1. cubic Hf₃ScN₄ (Pm3̄m): AM05 N(E) within ~0.2 eV of EF 0.257 states/eV per atom
2. MgScGaO4 (R3m): HSE06 computed E_gap 4.97 eV
3. cubic Co₃Mn (Pm3̄m): MACE-MPA-0 (machine-learned potential) V/N 11.2 A^3/atom
4. tetragonal Ba₂RuTaO₆ (P4/mmm): SevenNet-l3i5 (machine-learned potential) lowest ω_opt(Γ) (< 0 if imaginary) 87.05 1/cm
5. SnS₂, two-dimensional crystal, uniaxial Δa/a0 = +4% at fixed transverse dimensions, with a the shortest lattice vector: r2SCAN+D3(BJ) lowest ω_opt(Γ) (< 0 if imaginary) 184.4 1/cm
6. rhombohedral NaAsVO₄ (R3̄): r2SCAN max. atomic spin moment ms 2.490 μ_B
7. tetragonal TlRbH₂ (P4/mmm): PET-OMat-S (machine-learned potential) (remark: without LO-TO splitting) ω_max(Γ) 693 1/cm
8. GeSi15 (Amm2), +0.5% biaxial strain in the (010) plane: PBEsol computed E_gap 0.43 eV
9. hexagonal GaBNP (P6̄m2): r2SCAN+D3(BJ) computed E_gap 0.44 eV
10. orthorhombic ordered Hf₀.₂₅Zr₀.₅Ti₀.₂₅O₂ (C222), biaxially strained by +1% in the (001) plane: r2SCAN elastic strain energy 1.420 meV atom⁻¹, average in-plane normal stress (+ tensile, − compressive) 1.887 GPa
11. TaVN2 (P-6): PBEsol V/N 10.1 A^3/atom
12. monoclinic BaS₂ (C2/c): GW (G0W0@PBE) computed E_gap 3.21 eV [expt.: BaS2 (C2/c): band gap = 2.7 eV (film, 295 K, optical transmission)]
13. orthorhombic ordered W₀.₂₅Mo₀.₇₅Te₂ (Imm2), under uniaxial strain of -1% in the [100] direction: rev-vdW-DF2 (remark: doubtful) hole eff. mass (directional harmonic avg.) 0.656 m_e
14. TaPtSe4 (P2/m): LDA E_f -0.44 eV/atom
15. monoclinic InGaAlN₃ (Cm): PET-OMat-S (machine-learned potential) GH 87.21 GPa, E_VRH 220.1 GPa, Poisson's ratio (Voigt–Reuss–Hill average) 0.262, Vickers hardness predicted by an empirical model 13.17 GPa, longitudinal sound speed in the polycrystalline material 6.998 km/s, S-wave velocity of the polycrystalline material 3.976 km/s
16. tetragonal InBAs₂ (P4̄m2), biaxially strained by +4.5% in the (001) plane: LDA lowest ω_opt(Γ) (< 0 if imaginary) 82.35 1/cm